Computed values

ZrP2S6 (Fdd2); r2SCAN; powder SHG coefficient: 13.0 pm/V; maximum SHG coefficient d for parallel pump and harmonic polarizations: 20.0 pm/V; Miller coefficient: 0.211 pm/V
chalcopyrite Ga2AsP (I-42d); r2SCAN; powder SHG coefficient: 53.3 pm/V; maximum SHG coefficient d for parallel pump and harmonic polarizations: 72.9 pm/V; Miller coefficient: 0.065 pm/V
LaPdSbO6 (P312); r2SCAN; powder SHG coefficient: 7.72 pm/V; maximum SHG coefficient d for parallel pump and harmonic polarizations: 11.2 pm/V; Miller coefficient: 0.125 pm/V
c-boron arsenide; r2SCAN; powder SHG coefficient: 10.9 pm/V; maximum SHG coefficient d for parallel pump and harmonic polarizations: 14.9 pm/V; refractive index n: 3.053; Miller coefficient: 0.019 pm/V [expt.: refractive index 3.04 (at 908 nm, Fabry-Perot interference)]